With an estimate of Eu²⁺'s light (r²SCAN+U ΔSCF and a learned potential's force constants), we obtain for BaCaSiSeS3 (Pnma) an estimated Stokes shift of Eu²⁺ of 0.32 eV and an estimated width of Eu²⁺'s emission band at 300 K of 220 meV.
With r2SCAN, we obtain for Li2PtO3 (C2/m) a formation energy of -1.50 eV/atom.